Q: What does r2SCAN give for O₄SnSr₂ (P2₁/c)?
A: The electron effective mass is 0.41 m0.

Task: estimate the HSE06 result for Br₂PdS₆ (P-1) (+0.5% uniaxial strain along [001]).
Answer: calculated electronic band gap 1.96 eV

Task: estimate the WC result for SnCN2 (R-3m).
Answer: cell volume per atom 16.2 Å³/atom

Q: What does PBEsol give for Ni₂RuW (I4/mmm)?
A: The B_0 is 292 GPa.

Q: What does r2SCAN give for Hg₂Sb₂Zn (P3m1) (+1% biaxial strain in the (0001) plane)?
A: The strain perpendicular to the (0001) plane is -0.882 %.

Task: estimate the HSE06 result for Au₇Ni (I4/mmm).
Answer: B_0 150 GPa

Task: estimate the r2SCAN result for B₂IrPdSc (I-4m2) (on the lattice of ScIrCoB2).
Answer: B_0 327 GPa

Q: What does r²SCANh give for C28H14O6 (P21/c) (at 8 GPa)?
A: The calculated electronic band gap is 0.90 eV.

Q: What does PBEsol give for ordered Ca₀.₅Sr₀.₅O₂ (C2/m) (at 12 GPa)?
A: The calculated electronic band gap is 2.62 eV.

Task: estimate the PBEsol result for Fe₃Zn (R-3m) (no spin).
Answer: calculated electronic band gap 0.00 eV

Task: estimate the r²SCAN+D3(BJ) result for Re₂S₄Se₂Ti (P3m1).
Answer: E_form -0.63 eV atom⁻¹

Task: estimate the HISS result for tetragonal CuO₂Sr (+1.5% uniaxial strain along [001], other dimensions held).
Answer: DOS within ~0.2 eV of E_F 0.134 states/eV per atom, strain energy 1.741 meV per atom and uniaxial normal stress (compression negative) 2.778 GPa

Task: estimate the r²SCAN+rVV10 result for NbS₂Se₄W₂ (P3m1).
Answer: DOS within ~0.2 eV of E_F 0.349 states/eV per atom

Task: estimate the N12 result for Co₃Pd₂V (C2/m) (remark: doubtful).
Answer: DOS within ~0.2 eV of E_F 1.181 states/eV per atom, spin polarisation in the vicinity of the Fermi level -50.02 % and maximum spin magnetic moment on a single atom 1.189 μB

Experiment gives unstrained AsTeU (UGeTe type, I4/mmm) a band gap of 0 eV (metallic, no gap).
Task: estimate the HISS result for AsTeU (P4/nmm) (+4.5% biaxial strain in the (001) plane).
Answer: calculated electronic band gap 0.00 eV

Experimentally, TaTe2 (C2/m) has a band gap of 0 eV (metallic, no gap).
Q: What does r²SCAN+D3(BJ) give for TaTe₂ (Fmm2)?
A: The calculated electronic band gap is 0.00 eV.

Q: What does PBEsol give for CV₂ (P-3m1)?
A: The DOS within ~0.2 eV of E_F is 0.529 states/eV per atom, the Voigt–Reuss–Hill shear modulus is 98.86 GPa, the Young's modulus (Voigt–Reuss–Hill average) is 260.4 GPa, the elastic modulus C11 is 469.7 GPa, the elastic modulus C12 is 139.6 GPa and the elastic modulus C13 is 111.5 GPa.

Task: estimate the vdW-DF-cx result for Nb₁₅Ti (Pm-3m).
Answer: DOS within ~0.4 eV of E_F 1.479 states/eV per atom

Q: What does HSE06 give for Pb3ZrTi2O9 (P4/mmm) (at 1.5 GPa)?
A: The calculated minimum direct band gap is 2.749 eV.

Task: estimate the CHGNet 0.3.0 (machine-learned potential) result for CuO₄RbW (I-4) (+1.5% biaxial strain in the (001) plane).
Answer: cell volume per atom 21.0 Å³/atom

Q: What does PET-MAD-S 1.6 (machine-learned potential) give for RhTiV (P2/c) (at 5 GPa)?
A: The cell volume per atom is 14.0 Å³/atom.

Q: What does LDA (VWN) give for cubic YOH (F-43m)?
A: The hole effective mass m_h* harmonically averaged over directions is 1.742 m0.

Task: estimate the PBEsol result for CHf₂NNb₂ (P3m1).
Answer: DOS within ~0.2 eV of E_F 0.663 states/eV per atom

Task: estimate the HSE06 result for TlAgMnSnBr6 (R3).
Answer: maximum spin magnetic moment on a single atom 4.559 μB and median optical transition energy 7.243 eV

Task: estimate the r2SCAN result for Al₂Co₃Mn (P-3m1) (+3% uniaxial strain along [0001]).
Answer: DOS within ~0.4 eV of E_F 0.553 states/eV per atom, spin polarisation in the vicinity of the Fermi level 33.91 % and maximum spin magnetic moment on a single atom 2.955 μB

Q: What does PBEsol give for Li₃Pt₂ (I4/mmm)?
A: The mass density is 9.583 g/cm^3, the mean nearest-neighbour (NN) spacing is 2.569 Å, the unit-cell parameter a is 2.738 Å, the lattice constant c is 19.00 Å and the average of the 12 shortest interatomic distances from the Li site is 2.782 Å.

Q: What does HSE06 give for ordered Ta₀.₅Nb₀.₅B₂ (Cmmm) (remark: doubtful: it includes the strain energy of another functional's geometry)?
A: The energy difference ΔE with respect to the P6/mmm ordered configuration is -0.563 meV per atom.

Task: estimate the r2SCAN result for Co₂CuIr₂PtSi₆ (Pm) (remark: doubtful: the cells may differ in a second way, such as a distortion that only some of them made, so their differences needn't come from the stated change).
Answer: cell volume per atom 14.1 Å³/atom

Q: What does LDA give for Li4IrAuIn2 (P-6m2) (on the lattice of Mg4IrAuIn2) (remark: doubtful)?
A: The DOS within ~0.2 eV of E_F is 0.511 states/eV per atom.

Task: estimate the GW (G0W0 from HSE06) result for AsB₄P₃ (I-42m) (-1% uniaxial strain along [001]).
Answer: calculated electronic band gap 1.97 eV

Q: What does r2SCAN give for Ga5Al2N7 (Imm2) (Imm2 order with 29% unlike pairs)?
A: The cell volume per atom is 11.1 Å³/atom.

Q: What does N12 give for FeRhZr₄ (I422)?
A: The cell volume per atom is 18.8 Å³/atom.